At the rev-vdW-DF2 level, magnesium titanium trioxide in #99 shows an energy of formation of -2.95 eV/atom. In the lab, MgTiO3 (R-3) shows a formation enthalpy of -1572 kJ/mol (powder, 298 K, quoted from thermochemical tables).

According to DFT (r2SCAN), La2PdAs2 (lanthanum palladium arsenide) in #194 (pressure: 1.5 GPa) has a volume of 25.0 Å³/atom.